| Compound | Symmetry | Case | Theory | Result | expt. |
|---|---|---|---|---|---|
| BaN2 | I4/mmm | - | r2SCAN+rVV10 | average volume per atom 18.1 Å3/atom | BaN2 (C2/c): volume = 18.39 Å³/atom (295 K, diffraction) |
| AsTeO4F | P4/n | - | r2SCAN+D4 | ΔH_f -1.42 eV atom⁻¹ | - |
| elpasolite Cs2LiLaCl6 | Fm-3m | - | r2SCAN+rVV10 | calculated E_gap 5.23 eV | - |
| Lu2CoAl3 | P6_3/mmc | - | r2SCAN meta-GGA | average volume per atom 17.7 Å3/atom | - |
| Zr3Pt3In2Te | Imm2 | - | DFT (PBE) | average volume per atom 22.2 Å3/atom | - |
| Lu2SnTe4 | P2/c | - | r2SCAN+rVV10 | crystal density 7.17 g/cc; signed distance to the hull of all other phases (positive above) 61 meV/atom; cohesive energy of the solid 4.36 eV atom⁻¹ | - |
| LiMn6In2Sn4 | Amm2 | - | r2SCAN meta-GGA | net magnetic moment μ 0.00 Bohr magnetons per atom | - |
| BiMnO3 | R3c | - | r2SCAN meta-GGA | net magnetic moment μ 0.80 Bohr magnetons per atom | BiMnO3 (monoclinic distorted perovskite, C2/c): saturation moment per atom = 0.72 μB (ceramic, 5 K, magnetometry) |
| ilmenite CdTiO3 | R-3 | gap: HSE06 | the Bethe-Salpeter equation (on r2SCAN's bands, from HSE06's gap) | first bright exciton energy (based on the HSE06 gap) 4.18 eV | - |
| BiHgO2Br | C2/c | - | HSE06 hybrid DFT | calculated minimum vertical gap between the valence and conduction bands 3.00 eV | - |
| RbMnScSe3 | Cmcm | - | r2SCAN+rVV10 | average volume per atom 26.4 Å3/atom | - |
| GdCu4Ag | F-43m | - | r2SCAN meta-GGA | calculated E_gap 0.00 eV | - |
| Rb2Mn2O3(SeO3)2 | R3m | - | r2SCAN+U | maximum local magnetic moment 2.60 μB; saturation magnetization 0.00 T; E(lowest non-FM order) − E(FM) -62 meV per magnetic atom | - |
| Cs5BiO5 | Cm | - | r2SCAN meta-GGA | crystal density 5.56 g/cc; signed distance to the hull of all other phases (positive above) 36 meV/atom; cohesive energy of the solid 3.13 eV atom⁻¹ | - |
| LuHf4Ga4As | Pmmn | - | r2SCAN meta-GGA | shear elastic modulus 76 GPa; Young's modulus (Y) 189 GPa | - |
| MnFe2S4 | C2 | - | r2SCAN meta-GGA | maximum local magnetic moment 3.99 μB; saturation magnetization 0.00 T | - |
| NaAgF4 | I4/mcm | - | r2SCAN meta-GGA | ΔH_f -1.89 eV atom⁻¹ | - |
| AgBaGdTe3 | Cmcm | - | DFT (PBE) | maximum local magnetic moment 6.90 μB; saturation magnetization 0.00 T; E(lowest non-FM order) − E(FM) -4 meV per magnetic atom | - |
| Mg2MnCrTe4 | I-42m | - | DFT (PBE) | maximum local magnetic moment 4.13 μB; saturation magnetization 0.00 T; absolute spin polarisation at the Fermi level 0.0 %; E(lowest non-FM order) − E(FM) -17 meV per magnetic atom | - |
| GdAg2 | I4/mmm | - | r2SCAN meta-GGA | average volume per atom 21.7 Å3/atom | volume = 21.84 Å³/atom (diffraction) |
| tetragonal CsAuCl3 perovskite | I4/mmm | - | DD-r2SCANH with spin-orbit coupling | calculated E_gap 1.73 eV | - |
| Li5Mg3MoO8F | P1 | - | r2SCAN meta-GGA | B_0 104 GPa | - |
| EuAlTeO6 | P312 | - | r2SCAN meta-GGA | average volume per atom 12.3 Å3/atom | - |
| MnCo2B | Pnma | transition: Curie | PBE force theorem, mean field | T_C (MFA, magnetic force theorem) 1125 K | - |
| ScNbO | P4/nmm | - | r2SCAN meta-GGA | average volume per atom 13.9 Å3/atom | - |
| VReBr6 | R3 | - | r2SCAN+U+rVV10 | net magnetic moment μ 0.00 Bohr magnetons per atom | - |
| Rb7Mn8F23 | Amm2 | - | r2SCAN+U | crystal density 4.04 g/cc; signed distance to the hull of all other phases (positive above) 39 meV/atom | - |
| FeCl3 | Cm | - | r2SCAN+rVV10 | calculated E_gap 0.76 eV | - |
| Ra2MgUO6 | R-3m | - | r2SCAN meta-GGA | ΔH_f -3.20 eV atom⁻¹ | - |
| LiAgIn2Se4 | P2221 | - | r2SCAN+rVV10 | average volume per atom 26.8 Å3/atom | - |
| Ba2FeTiO6 | I4/mmm | - | DFT (PBE) | net magnetic moment μ 0.00 Bohr magnetons per atom | - |
| Hf3SbN | Cmcm | - | r2SCAN+rVV10 | net magnetic moment μ 0.00 Bohr magnetons per atom | - |